With vdW-DF-C09, we obtain for LaNiAl4Ge2 in R-3m (+1% biaxial strain in the (0001) plane) a theoretical bandgap of 0.00 eV.
With HSE06 hybrid DFT, we obtain for LiHf₄InC₂ in P6̄m2 (remark: doubtful: it includes the strain energy of another functional's geometry) a formation enthalpy of -0.61 eV per atom.
Calculations on D03 trimanganese silicide ([001] axis strained uniaxially by -1.2%) with r2SCAN meta-GGA (remark: doubtful; without LO-TO splitting) yield a highest-frequency Γ mode without LO–TO splitting of 383 cm^-1.
Calculations on HfTaPt10 in C2/m with r2SCAN+D3(BJ) yield a theoretical bandgap of 0.00 eV.
Experiment gives ScRu (Pm-3m) a volume of 16.43 Å³/atom (diffraction). With PET-OMAD-S (machine-learned potential), we obtain for CsCl-type ScRu a cell volume per atom of 15.8 Å³ per atom.
Calculations on La6Tl3In in Pmm2 with HISS (remark: doubtful: it relaxed to a cell whose proportions differ from the given one's by over 8%) yield a density of states within about 0.2 eV of the Fermi energy of 0.673 states/eV per atom.
Calculations on orthorhombic zirconium molybdate ((001)-plane biaxial strain: +1.6%, cell clamped out of plane) with HSE06 hybrid DFT yield a theoretical bandgap of 4.73 eV.
With DFT (PBEsol), we obtain for Ca2PtO4 in Cmmm a hole effective mass (harmonic mean over directions) of 1.652 mₑ, a Hill shear modulus of 51.66 GPa, a Hill-averaged Young's modulus of 133.0 GPa, a νH of 0.287 and a longitudinal sound speed in the polycrystalline material of 5.531 km/s.
Calculations on Mg₄BiAsN₆ in Cm with HSE06 hybrid DFT yield a theoretical bandgap of 2.43 eV.
Calculations on TiBC in P6₃/mmc with r2SCAN meta-GGA yield a formation enthalpy of -0.58 eV per atom.
With HISS+SOC, we obtain for Nb₂Al₃ in Fdd2 a density of states within about 0.2 eV of the Fermi energy of 0.439 states/eV per atom.
Calculations on Ba₄InGa₅Si₂ in Imm2 with HSE06 hybrid DFT (remark: doubtful: the cell and its end members may not have kept one structure) yield a Ba₂Ga₃Si–Ba₂In₃Si mixing energy (P6̄m2 endmembers as reference) of 6.084 meV per atom.
With SevenNet-l3i5 (machine-learned potential), we obtain for AgTl₄AlSe₈ in P4̄2m a formation enthalpy of -0.29 eV per atom.
With OFR2, we obtain for Sr₂CuAl in R3m a density of states within about 0.2 eV of the Fermi energy of 0.937 states/eV per atom and a mean Fermi speed of 3.236 10⁵ m/s.
With r2SCAN meta-GGA, we obtain for osmium monoboride (OsB) in I4₁md a density of states within about 0.2 eV of the Fermi energy of 0.504 states/eV per atom, a mean Fermi speed of 4.120 10⁵ m/s, an isotropically averaged Drude plasma energy of 5.184 eV, an intraband plasma frequency ωp (E ∥ ab) of 5.312 eV, a c-axis unscreened plasma energy of 4.919 eV and an orientationally averaged ρλ figure of merit of 9.213 10⁻¹⁶ Ω m².
Calculations on CuCo₅ in P6̄2m with DFT (PBEsol) yield a density of states within about 0.2 eV of the Fermi energy of 0.734 states/eV per atom, a spin polarization near the Fermi level of -57.07 %, a Hill shear modulus of 110.7 GPa, a Hill-averaged Young's modulus of 286.3 GPa, a c11 of 386.5 GPa and a c12 of 173.2 GPa.
With MACE-MPA-0 (machine-learned potential), we obtain for HfPt₅ in P2/m a largest normal-mode wavenumber at the simulation cell's Brillouin-zone center of 171.8 cm^-1.
Experiment gives SiO2 (amorphous, fused silica) a bulk modulus of 37 GPa (298 K, adiabatic). With DFT (PBEsol), we obtain for beta-cristobalite silicon dioxide in I4̄2d a compression modulus of 22 GPa.
With HSE06 hybrid DFT, we obtain for In₂GaN₃ in P3̄m1 a theoretical bandgap of 1.47 eV.
Calculations on MgHg₂Pb₂S₅ in Imm2 with SCAN+rVV10 yield a cell volume per atom of 28.1 Å³ per atom.
With r2SCAN+rVV10+SOC, we obtain for chromium ditelluride (CrTe₂) in P6₃/mmc (remark: not the ground state; doubtful) a theoretical lowest direct bandgap of 0.486 eV.
With DFT (PBEsol), we obtain for beta-molybdenum digermanide in I4/mmm ([001] axis strained uniaxially by +0.8%) a minimum optical phonon frequency ω_min at the Γ point (imaginary modes negative) of 192.7 cm^-1.
In experiments on unstrained Al4CO4 (orthorhombic), the refractive index is 1.985 (at 589 nm, least principal value). Calculations on Al4CO4 in Cmc21 (+0.75% uniaxial strain along [001]) with HSE06+BSE yield a RI at 589 nm (incl. excitons) of 1.908.
Calculations on GeSi₆C in R3m ([11̄00] axis strained uniaxially by +1.6%) with r2SCAN+SOC yield a density of states within about 0.2 eV of the Fermi energy of 0.036 states/eV per atom.
Calculations on Ba3Pt2AuAs3 in R32 with HSE06 hybrid DFT yield a density of states within about 0.4 eV of the Fermi energy of 0.272 states/eV per atom, a Hill shear modulus of 29.04 GPa, a Hill-averaged Young's modulus of 76.05 GPa, a largest normal-mode wavenumber at the simulation cell's Brillouin-zone center of 208.2 cm^-1, a νH of 0.310 and a longitudinal sound speed in the polycrystalline material of 3.517 km/s.
Calculations on CaCoCu₂O₄ in P4/mmm with DFT (PBEsol) yield a minimum optical phonon frequency ω_min at the Γ point (imaginary modes negative) of 97.24 cm^-1.
Calculations on hexagonal InGaO₃ ([112̄0] axis strained uniaxially by -2.25%) with DFT (PBEsol) yield a strain energy of 3.431 meV per atom and a uniaxial stress (tension positive) of -4.271 GPa.
With DFT (PBEsol), we obtain for ScIn2AlN4 in Cmmm (remark: doubtful) an average high-frequency dielectric constant of 8.683 and a zero-frequency electronic refractive index (directional average) of 2.947.
Calculations on MnFe₂ZnN in P4/mmm with PET-OMat-S (machine-learned potential) yield a cell volume per atom of 10.9 Å³ per atom.
Calculations on Hf₂C in P3̄m1 with BEEF-vdW yield a minimum optical phonon frequency ω_min at the Γ point (imaginary modes negative) of 126.0 cm^-1.
Calculations on Sc₂ZnTiO₆ in R3̄ with HSE06 hybrid DFT yield a minimum optical phonon frequency ω_min at the Γ point (imaginary modes negative) of 115.1 cm^-1.
With r2SCAN+D3(BJ), we obtain for O1-nickel dioxide in P3̄m1 ([11̄00] axis strained uniaxially by -0.75%) a minimum optical phonon frequency ω_min at the Γ point (imaginary modes negative) of 530.5 cm^-1, an average lattice thermal conductivity at room temperature of 259.4 W/(m·K), a phonon thermal conductivity κph in the plane normal to c at room temperature of 387.2 W/(m·K), a κL along the c axis at room temperature of 3.892 W/(m·K) and a Tr(κL)/3 at room temperature with zero isotopic mass variance of 316.5 W/(m·K).